{"compound": "C1 Cd2", "space_group": "Fm-3m", "method": "PBE+D3(BJ)", "DOS within ~0.2 eV of EF [states/eV per atom]": 0.127}
{"compound": "C2 Nb1 Ta1", "space_group": "P-6m2", "method": "LDA", "DOS within ~0.2 eV of EF [states/eV per atom]": 0.788, "avg. Fermi velocity vF [10⁵ m/s]": 3.672}
{"compound": "Al1 Ru1 Ti2", "space_group": "P4/mmm", "method": "PBEsol", "DOS within ~0.2 eV of EF [states/eV per atom]": 0.969, "avg. Fermi velocity vF [10⁵ m/s]": 2.236, "isotropic shear modulus μ (Hill approximation) [GPa]": 53.70, "Hill-averaged Young's modulus [GPa]": 144.9, "elastic constant C11 [GPa]": 226.4, "elastic constant C12 [GPa]": 125.9}
{"compound": "Ga1 Li2 Pd1", "space_group": "F-43m", "method": "WC", "DOS within ~0.2 eV of EF [states/eV per atom]": 0.356, "avg. Fermi velocity vF [10⁵ m/s]": 8.654}
{"compound": "Be1 Si1 Ta1", "space_group": "P6_3/mmc", "method": "PBEsol", "DOS within ~0.2 eV of EF [states/eV per atom]": 0.320, "isotropic shear modulus μ (Hill approximation) [GPa]": 124.8, "Hill-averaged Young's modulus [GPa]": 307.5, "elastic constant C11 [GPa]": 357.0, "elastic constant C12 [GPa]": 114.8, "elastic constant C13 [GPa]": 115.2}
{"compound": "CsCl-type PdCu", "method": "PBE", "remark": "doubtful", "DOS within ~0.2 eV of EF [states/eV per atom]": 0.678}
{"compound": "TiN (titanium nitride)", "system": "+3.6% uniaxial strain along [001]", "expt.": "unstrained TiN (Fm-3m): plasma energy = 7 eV", "method": "PBEsol", "DOS within ~0.2 eV of EF [states/eV per atom]": 0.416, "avg. Fermi velocity vF [10⁵ m/s]": 7.089, "Drude plasma energy ħω_p averaged over directions [eV]": 7.775, "bare in-plane plasma frequency ωp,ab [eV]": 7.902, "Drude ħω_p (c-axis component) [eV]": 7.515, "ρ × λ (directional average) [10⁻¹⁶ Ω m²]": 5.980}
{"compound": "B2 CoGa", "system": "on the lattice of CoAl", "method": "r2SCAN", "DOS within ~0.2 eV of EF [states/eV per atom]": 0.504, "avg. Fermi velocity vF [10⁵ m/s]": 4.311, "spin polarisation in the vicinity of the Fermi level [%]": 47.24, "maximum spin magnetic moment on a single atom [Bohr magnetons]": 0.452, "Drude plasma energy ħω_p averaged over directions [eV]": 5.431, "ρ × λ (directional average) [10⁻¹⁶ Ω m²]": 9.076}
{"compound": "rock-salt lanthanum monoselenide", "system": "+1.5% biaxial strain in the (001) plane", "method": "r2SCAN", "DOS within ~0.2 eV of EF [states/eV per atom]": 0.586, "avg. Fermi velocity vF [10⁵ m/s]": 7.019, "Drude plasma energy ħω_p averaged over directions [eV]": 5.542, "bare in-plane plasma frequency ωp,ab [eV]": 5.471, "Drude ħω_p (c-axis component) [eV]": 5.681, "ρ × λ (directional average) [10⁻¹⁶ Ω m²]": 12.06}
{"compound": "ScAu4", "space_group": "I4/m", "method": "LDA", "DOS within ~0.2 eV of EF [states/eV per atom]": 0.270}
{"compound": "Al2 Cu1 Ru1", "space_group": "P4/mmm", "method": "PBEsol", "DOS within ~0.2 eV of EF [states/eV per atom]": 0.303, "avg. Fermi velocity vF [10⁵ m/s]": 6.527, "isotropic shear modulus μ (Hill approximation) [GPa]": 91.31, "Hill-averaged Young's modulus [GPa]": 232.7, "elastic constant C11 [GPa]": 267.5, "elastic constant C12 [GPa]": 127.2}
{"compound": "C15 ScAl2", "space_group": "Fd-3m", "method": "PBEsol", "DOS within ~0.2 eV of EF [states/eV per atom]": 0.634, "isotropic shear modulus μ (Hill approximation) [GPa]": 74.50, "Hill-averaged Young's modulus [GPa]": 176.3, "elastic constant C11 [GPa]": 197.1, "elastic constant C12 [GPa]": 40.39, "elastic constant C44 [GPa]": 72.04}
{"compound": "Co1 Ni1 Si4", "space_group": "R-3m", "method": "LAK", "DOS within ~0.2 eV of EF [states/eV per atom]": 0.168}
{"compound": "VMoN2", "space_group": "P-6m2", "method": "PBEsol", "DOS within ~0.2 eV of EF [states/eV per atom]": 0.516}
{"compound": "Nb1 Si4 W1", "space_group": "Cmmm", "method": "PBE", "DOS within ~0.2 eV of EF [states/eV per atom]": 0.253}
{"compound": "B2 ScAg", "space_group": "Pm-3m", "method": "PBE", "DOS within ~0.2 eV of EF [states/eV per atom]": 0.839, "avg. Fermi velocity vF [10⁵ m/s]": 4.438, "Drude plasma energy ħω_p averaged over directions [eV]": 4.992, "ρ × λ (directional average) [10⁻¹⁶ Ω m²]": 10.26}
{"compound": "NiAs-type scandium monotelluride", "space_group": "P6_3/mmc", "method": "PBE", "DOS within ~0.2 eV of EF [states/eV per atom]": 0.809, "avg. Fermi velocity vF [10⁵ m/s]": 3.086}
{"compound": "Hf1 N4 Ru1 Ti2", "space_group": "P4mm", "method": "r2SCAN", "DOS within ~0.2 eV of EF [states/eV per atom]": 0.500}
{"compound": "Mo1 N1 Ti1", "space_group": "I4_1md", "method": "r2SCAN", "DOS within ~0.2 eV of EF [states/eV per atom]": 0.692, "isotropic shear modulus μ (Hill approximation) [GPa]": 101.6, "Hill-averaged Young's modulus [GPa]": 265.3, "elastic constant C11 [GPa]": 438.6, "elastic constant C12 [GPa]": 202.1, "elastic constant C13 [GPa]": 149.7}
{"compound": "AlB2-type yttrium diboride", "space_group": "P6/mmm", "system": "+1.5% biaxial strain in the (10-10) plane", "method": "r2SCAN", "DOS within ~0.2 eV of EF [states/eV per atom]": 0.296, "avg. Fermi velocity vF [10⁵ m/s]": 6.442, "strain energy [meV atom⁻¹]": 6.922, "average in-plane normal stress (+ tensile, − compressive) [GPa]": 5.913}
{"compound": "C1 Hf1 N2 Ti2", "space_group": "P3m1", "method": "r2SCAN", "DOS within ~0.2 eV of EF [states/eV per atom]": 0.353}
{"compound": "ZrW2", "space_group": "Fd-3m", "system": "+1% biaxial strain in the (110) plane, other dimensions held", "method": "PBE", "DOS within ~0.2 eV of EF [states/eV per atom]": 0.466}
{"compound": "B2 MgPd", "system": "+2% biaxial strain in the (001) plane, other dimensions held", "method": "LDA", "DOS within ~0.2 eV of EF [states/eV per atom]": 0.418}
{"compound": "CsCl-type LiHg", "space_group": "Pm-3m", "method": "PBEsol", "DOS within ~0.2 eV of EF [states/eV per atom]": 0.293, "avg. Fermi velocity vF [10⁵ m/s]": 11.96, "isotropic shear modulus μ (Hill approximation) [GPa]": 19.73, "Hill-averaged Young's modulus [GPa]": 50.70, "elastic constant C11 [GPa]": 51.97, "elastic constant C12 [GPa]": 33.03}
{"compound": "hcp Re", "space_group": "P63/mmc", "method": "PBE+SOC", "DOS within ~0.2 eV of EF [states/eV per atom]": 0.763, "avg. Fermi velocity vF [10⁵ m/s]": 5.271}
{"compound": "W (tungsten)", "system": "+2% biaxial strain in the (111) plane", "expt.": "W (Im-3m): product of resistivity and mean free path = 10.1 10⁻¹⁶ Ω m² (film, by Fuchs' model, Fuchs-Sondheimer fit of resistivity against thickness); unstrained W (Im-3m): plasma energy = 7 eV (infrared surface-wave interferometry), plasma energy = 6.2 eV (295 K, Drude fit), plasma energy = 6.4 eV", "method": "r2SCAN", "DOS within ~0.2 eV of EF [states/eV per atom]": 0.390, "avg. Fermi velocity vF [10⁵ m/s]": 8.275, "Drude plasma energy ħω_p averaged over directions [eV]": 7.312, "bare in-plane plasma frequency ωp,ab [eV]": 7.253, "Drude ħω_p (c-axis component) [eV]": 7.428, "ρ × λ (directional average) [10⁻¹⁶ Ω m²]": 9.258}
{"compound": "PdAuSnSb", "space_group": "P3m1", "method": "PBE", "DOS within ~0.2 eV of EF [states/eV per atom]": 0.418, "avg. Fermi velocity vF [10⁵ m/s]": 8.441}
{"compound": "Ir1 Mo1 Ta1 W1", "space_group": "F-43m", "method": "r2SCAN", "DOS within ~0.2 eV of EF [states/eV per atom]": 0.971, "avg. Fermi velocity vF [10⁵ m/s]": 3.815}
{"compound": "Al1 In1 P1 Sb1", "space_group": "P3m1", "system": "on the lattice of GaAlPSb", "method": "PBE", "DOS within ~0.2 eV of EF [states/eV per atom]": 0.117}
{"compound": "Al1 Na1 Si1", "space_group": "P4/nmm", "method": "LDA", "DOS within ~0.2 eV of EF [states/eV per atom]": 0.144}
{"compound": "C1 N2 Ti3", "space_group": "P-3m1", "system": "on the lattice of Hf3CN2", "method": "r2SCAN", "DOS within ~0.2 eV of EF [states/eV per atom]": 0.503}
{"compound": "rock-salt scandium antimonide", "space_group": "Fm-3m", "method": "PBE", "DOS within ~0.2 eV of EF [states/eV per atom]": 0.180, "avg. Fermi velocity vF [10⁵ m/s]": 6.469, "Drude plasma energy ħω_p averaged over directions [eV]": 2.809, "ρ × λ (directional average) [10⁻¹⁶ Ω m²]": 42.02}